First-principles data

SnCa2GeF8 [No. 99] by HSE06@PBE -> calculated band gap 4.68 eV
HgCd2S2Se [No. 156] by HSE06@PBE -> calculated band gap 0.94 eV
iron aluminate (FeAl2O4) [No. 227] by rSCAN -> calculated band gap 0.00 eV
epsilon-Ti2N [P42/mnm], +3% uniaxial strain along [100] by PBEsol -> calculated band gap 0.00 eV
PbMgO2 [No. 99] by LDA -> calculated band gap 1.71 eV
Pd3Pt5Si8 [No. 6], -1% uniaxial strain along [001] by PBEsol -> calculated band gap 0.00 eV
SnGe13 [No. 8], -3% biaxial strain in the (010) plane, other dimensions held by PBE0 (remark: doubtful: the step to a band edge, which was taken from another method's bands, may not hold here) -> calculated band gap 1.03 eV
Hf [Im-3m], at 2 GPa by revPBE -> calculated band gap 0.00 eV; vs measured: Hf (P63/mmc) at ambient pressure: band gap = 0 eV (a metal, no gap)